How well do first-principles methods describe AmOCl (P4/nmm)?

Formation energy. Calculations give -2.974 eV/atom with DFT (r2SCAN) and -2.801 eV/atom with DFT (PBEsol). Measurements give -227.6 kcal/mol, or -3.29 eV/atom (formation enthalpy, 298 K) and -228 kcal/mol, or -3.3 eV/atom (formation enthalpy, 298 K).

Lattice constant a. Calculations give 3.946 Å with DFT (PBEsol). Measurements give 4 Å.

Lattice constant c. Calculations give 6.682 Å with DFT (PBEsol). In the lab it is 6.78 Å (tetragonal).

Volume. Calculations give 18.25 Å³/atom with DFT (r2SCAN), 17.34 Å³/atom with DFT (PBEsol) and 18.36 Å³/atom with hybrid DFT (HSE06). In the lab it is 18.08 Å³/atom (diffraction).

Density. Calculations give 8.93 g/cm³ with DFT (r2SCAN) and 9.402 g/cm³ with DFT (PBEsol). Measurements give 8.96 g/cm³ (tetragonal, 298 K) and 8.95 g/cm³ (X-ray diffraction).